{"compound": "VSb3S6", "space_group": "P21/m", "method": "r2SCAN+rVV10", "computed band gap [eV]": 0.36}
{"compound": "Mn(NH2)2", "space_group": "P42/nmc", "method": "r2SCAN+U+rVV10", "G [GPa]": 15, "tensile modulus [GPa]": 37}
{"compound": "CuNi3O4", "space_group": "I4/mmm", "method": "hybrid DFT (HSE06)", "largest atomic magnetic moment [μB]": 1.68, "magnetization [T]": 0.00}
{"compound": "CaFe2Ge2", "space_group": "C2/m", "method": "DFT (r2SCAN)", "bulk elastic modulus [GPa]": 82}
{"compound": "NiIn2GeO6", "space_group": "P1", "method": "r2SCAN+U", "ρ [g cm⁻³]": 6.63, "decomposition energy ΔEd (compound minus competing phases) [meV per atom]": 53}
{"compound": "Ba4Mn2ScSbO10F", "space_group": "I41md", "method": "DFT (r2SCAN)", "largest atomic magnetic moment [μB]": 3.83, "magnetization [T]": 0.00, "lowest energy among non-FM spin configurations, referenced to FM [meV per magnetic atom]": -21}
{"compound": "Mn5Si3-type pentavanadium trisilicide", "method": "DFT (PBEsol)", "V/N [Å3/atom]": 12.9, "measured": "V5Si3 (I4/mcm): volume 13.21 Å³/atom (diffraction)"}
{"compound": "Fe3Ge", "space_group": "Fm-3m", "method": "DFT (r2SCAN)", "computed band gap [eV]": 0.00}
{"compound": "LiSi2O3N", "space_group": "Pc", "method": "DFT (r2SCAN)", "formation enthalpy [eV per atom]": -2.39}
{"compound": "SrZrSi", "space_group": "Cmcm", "method": "DFT (r2SCAN)", "formation enthalpy [eV per atom]": -0.41}
{"compound": "K5BaNb6O18(141) surface", "space_group": "Immm", "method": "DFT (r2SCAN)", "surface energy per unit area [J/m^2]": 1.09}
{"compound": "W2N3", "space_group": "R-3c", "method": "DFT (r2SCAN)", "ρ [g cm⁻³]": 12.62, "cohesive energy [eV per atom]": 6.62, "N(EF) [per eV per atom]": 0.027}
{"compound": "IrTe2 (iridium ditelluride)", "space_group": "C2/m", "system": "non-spin-polarized", "method": "r2SCAN+rVV10", "formation enthalpy [eV per atom]": -0.34}
{"compound": "marcasite-type MnSb2", "space_group": "Pnnm", "system": "double counting: fixed, bands: pbesol, kelvin: 600", "method": "PBEsol+DMFT at 600 K with a fixed double counting, paramagnetic", "DMFT-calculated electronic gap of the paramagnet [eV]": 0.0, "max. long-lived local moment mz (DMFT, PM phase) [μB]": 2.11, "largest equal-time local moment along one axis in DMFT [μB]": 2.67}
{"compound": "NiCrRhO4", "space_group": "Imma", "method": "r2SCAN+U", "magnetic moment per atom [μB per atom]": 0.14}
{"compound": "CoSnSi2", "space_group": "P-3m1", "method": "DFT (r2SCAN)", "formation enthalpy [eV per atom]": -0.03}